Calculated properties

[GGA-PBEsol] VTiSi2 (Pmc21): compression modulus = 171 GPa
[HSE] Cr4Te5Se3 (R3): volume = 23.0 Å^3/atom
[GGA-PBEsol] IrCaB (P-6m2): resistivity–mean free path product in the basal plane = 12.52 10⁻¹⁶ Ω m², c-axis resistivity scaling figure of merit (ρ_0λ) = 29.76 10⁻¹⁶ Ω m², Poisson's ratio (Voigt–Reuss–Hill average) = 0.347, longitudinal wave speed c_L in a polycrystal = 4.695 km s⁻¹, speed of sound (shear waves, polycrystal) = 2.271 km s⁻¹, Debye temperature (elastic) = 298.7 K
[HSE06+D3(BJ)] InBiSe3 (R3m): calculated min. direct gap = 1.138 eV
[r2SCAN+SOC] Hf2TiMnAl3 (P6mm) (remark: doubtful): net magnetic moment μ = 0.31 Bohr magnetons per atom
[N12] ZnHfSc2N (P4/mmm), keeping the Sc2TiZnN lattice: electronic DOS in a window of about ±0.2 eV centered on the Fermi energy = 0.385 states/eV per atom
[DFT-LDA] 2H-tungsten(IV) selenide (P63/mmc), +1.8% [11-20]/[0001] shear strain: calculated min. direct gap = 1.619 eV [observed: unstrained WSe2 (P63/mmc): smallest direct gap = 1.62 eV (300 K, piezoreflectance)]
[r²SCAN] lead(II) zirconate (PbZrO3) (Cm): calculated VBM–CBM gap = 3.09 eV
[r²SCAN] La2CuGeAl6 (P4mm): bulk resistivity at room temperature = 38.5 uOhm cm
[M06-SX] CdLiRbS2 (I-4m2): calculated min. direct gap = 3.165 eV
[LAK] TiMg (Cmme): electronic DOS in a window of about ±0.2 eV centered on the Fermi energy = 0.482 states/eV per atom, avg. Fermi velocity v_F = 3.256 10⁵ m/s
[HSE] Pd3LiNaO4 (Imm2): highest phonon frequency at q = 0 for the cell used in the calculation = 636.0 1/cm
[r²SCAN] AlRbBr3Cl3 (P1) (remark: doubtful): effective mass of electrons = 1.14 mₑ
[GGA-PBEsol] C54 TiSi2 (Fddd), -1% biaxial strain in the (010) plane: bulk resistivity at room temperature = 10.2 uOhm cm [observed: unstrained TiSi2 (C54, Fddd): resistivity = 15 μΩ cm (approximate)]
[r²SCAN] Sn2CdZnP3Sb (P1): directionally averaged hole effective mass (harmonic mean) = 0.130 mₑ
[GGA-PBEsol] CoRhRu2 (P2/m): longitudinal wave speed c_L in a polycrystal = 6.945 km s⁻¹, speed of sound (shear waves, polycrystal) = 4.054 km s⁻¹, Debye temperature (elastic) = 574.5 K